Computed values

Task: estimate the PBEsol result for Co4CaO8 (R-3m) (+1% uniaxial strain along [0001]) (remark: doubtful: the average over energy may be far from the value at the Fermi level itself, and can even change the other way).
Answer: DOS spin polarization near EF -62.25 %

Q: What does rVV10 give for RuCoNiSi6 (I4mm)?
A: The density of electronic states g(E) within roughly 0.2 eV on either side of the Fermi level is 0.391 states/eV per atom.

Q: What does PBEsol give for FeS (P4/nmm) (remark: not the ground state; doubtful: it relaxed to a cell whose proportions differ from the given one's by over 8%)?
A: The density of electronic states g(E) within roughly 0.2 eV on either side of the Fermi level is 1.037 states/eV per atom, the average band velocity magnitude at EF is 2.684 10⁵ m/s, the DOS spin polarization near EF is -40.97 % and the maximum atom-resolved spin moment is 1.160 μB.
In experiments on FeS (P-62c), the ordered moment is 3.21 μB (for Fe).

Task: estimate the mBJ result for ZnMg2O3 (P3m1) (-2.4% biaxial strain in the (0001) plane).
Answer: hole effective mass (harmonic mean over directions) 1.462 m_e